Simulation summary

Compound	Symmetry	Case	Theory	Remark	Result	experiment
Ir5Pt3	P4/mmm	in the Ir5Rh3 lattice	HISS	-	computed band gap 0.00 eV	-
TaCo2	P-1	-	DFT-r2SCAN	doubtful: the cell isn't fully relaxed	volume 12.9 Å³ per atom	TaCo2 (Fd-3m): volume = 12.59 Å³/atom (diffraction)